Within HLE17, CdSiN₂ [I4̄2d] is found to have a CBM effective mass of 0.32 m_0.

MnPd8 [I4/mmm] (-1% biaxial strain in the (110) plane) was studied in PET-OMat-S (machine-learned potential), where its mean atomic volume equals 15 Å^3/atom.

P2Te3 [C2/m] was studied in PBEsol+D3(BJ), where its electronic density of states near the Fermi level (within about 0.2 eV) equals 0.237 states/eV per atom.

MgHg₇S₅Se₃ [P3m1] was studied in DFT-HSE06, where its calculated Eg^dir equals 0.234 eV.

Within DFT-HSE06, r-BN [R3m] (at 3 GPa) is found to have a CBM effective mass of 0.45 m_0.

sodium oxide [Pnma] was studied in LAK, where its energy at which optical absorption first reaches 10 per micrometre equals 3.565 eV, its reflectance R at λ = 589 nm equals 7.420 %, its RI at 589 nm equals 1.749, its imaginary part of the refractive index at 589 nm equals 0.000, its RI at 193 nm equals 1.777 and its imaginary part of the refractive index at 193 nm equals 0.527.

As measured, unstrained PdSn3 (Cmce) has a volume of 22.45 Å³/atom (diffraction). PdSn₃ [Cmce] (+1% (001) biaxial strain) was studied in DFT-r2SCAN, where its mean atomic volume equals 23 Å^3/atom.

Rh₈Al₅Ga₃ [R3] was studied in DFT-r2SCAN, where its formation enthalpy equals -0.9 eV atom⁻¹.

HfCr₄Zn₃ [P4/mmm] (lattice parameters set to HfCr₄Al₃ values) was studied in DFT-PBEsol, where its net magnetic moment μ equals 1.4 Bohr magnetons per atom.

Ga₂AlP₃ [Cm] (at 1 GPa) was studied in DFT-r2SCAN (remark: doubtful), where its CBM effective mass equals 0.29 m_0.

As measured, Sc3InN (Pm-3m) has a volume of 17.60 Å³/atom (diffraction). antiperovskite Sc₃InN [Pm3̄m] was studied in vdW-DF-cx, where its mean atomic volume equals 17 Å^3/atom.

Sn₂PbCdTe₄ [Cmmm] was studied in vdW-DF-cx, where its formation enthalpy equals -0.3 eV atom⁻¹.

MgZnHg₂SeTe₃ [Amm2] was studied in DFT-r2SCAN, where its CBM effective mass equals 0.07 m_0.

Y2AuPd3 [P4mm] was studied in HSE12, where its bulk elastic modulus equals 104 GPa.

BaLaTi₂S₅ [P4/mmm] was studied in DFT-r2SCAN, where its mean atomic volume equals 22 Å^3/atom.

Within AM05, CdZn7Te8 [R3m] (remark: doubtful: it includes the strain energy of another functional's geometry) is found to have a formation enthalpy of -0.3 eV atom⁻¹.

Within MACE-MPA-0 (machine-learned potential), U₂PtC₂ [I4/mmm] is found to have a lowest q = 0 optical phonon frequency ν_opt (minus sign if imaginary) of 82.96 cm⁻¹.

NaCa₂Ga₄ [Immm] (-0.75% (100) biaxial strain) was studied in DFT-r2SCAN, where its electronic density of states near the Fermi level (within about 0.2 eV) equals 0.379 states/eV per atom and its average in-plane stress (tensile positive) equals -0.572 GPa.

GaAl2Bi3 [P3m1] was studied in optPBE-vdW, where its lowest q = 0 optical phonon frequency ν_opt (minus sign if imaginary) equals 22.81 cm⁻¹.

Experiment gives unstrained MnSi (cubic B20, P213) an ordered moment of 0.4 μB (for Mn, 0 K). Within DFT-r2SCAN, B20 manganese monosilicide [P2₁3] (+1% (110) biaxial strain) is found to have an electronic density of states near the Fermi level (within about 0.2 eV) of 0.348 states/eV per atom, a spin polarisation in the vicinity of the Fermi level of -15.05 % and a maximum spin magnetic moment on a single atom of 2.230 μ_B.

Mn₂Ir₄GaAl [P4/mmm] was studied in DFT (LDA) (remark: without LO-TO splitting), where its highest phonon wavenumber at q = 0 (without LO–TO splitting) equals 356 cm⁻¹.

Within HSEsol, chromium(II) sulfide [P6₃/mmc] (remark: not the ground state) is found to have a calculated VBM–CBM gap of 0.0 eV.

Within SevenNet-l3i5 (machine-learned potential), TiMo₅Ir₂ [P4̄m2] is found to have a formation enthalpy of -0.3 eV atom⁻¹.

LiOsAs₂O₆ [R3] was studied in DFT-PBEsol, where its net magnetic moment μ equals 0.3 Bohr magnetons per atom.

beta-oxygen (O) was studied in rVV10 (remark: doubtful), where its harmonic average of the effective mass of holes over crystal directions equals 4.078 m_0.

Within DFT-r2SCAN, Rb₂NaBi [P6₃/mmc] (lattice parameters set to K₂NaBi values) is found to have a stiffness matrix element C33 of 37.55 GPa, a stiffness matrix element C44 of 7.10 GPa, a ν_VRH of 0.284, a longitudinal acoustic velocity (polycrystalline average) of 2.727 km/s, a S-wave velocity of the polycrystalline material of 1.498 km/s and a Debye temperature derived from elastic moduli of 145.9 K.

Within optPBE-vdW, WB [I41/amd] (on the lattice of MnB) is found to have an electronic density of states near the Fermi level (within about 0.2 eV) of 0.233 states/eV per atom.

RbPb₂F₅ [I4/mmm] was studied in rev-vdW-DF2, where its bulk elastic modulus equals 29 GPa.

Within DFT-PBEsol, CaNi2Pd2In6 [Amm2] is found to have an electronic density of states near the Fermi level (within about 0.4 eV) of 0.418 states/eV per atom.

Within SCAN, Cs₂TeCl₄Br₂ [I4/mmm] is found to have a CBM effective mass of 0.55 m_0.

Within DFT (LDA), CdMn₂Rh₃ [P4/mmm] is found to have an electronic density of states near the Fermi level (within about 0.2 eV) of 0.891 states/eV per atom, a spin polarisation in the vicinity of the Fermi level of 63.73 % and a maximum spin magnetic moment on a single atom of 3.138 μ_B.

Within DFT-PBEsol, Y2GaAl4Si [Amm2] is found to have a bulk elastic modulus of 81 GPa.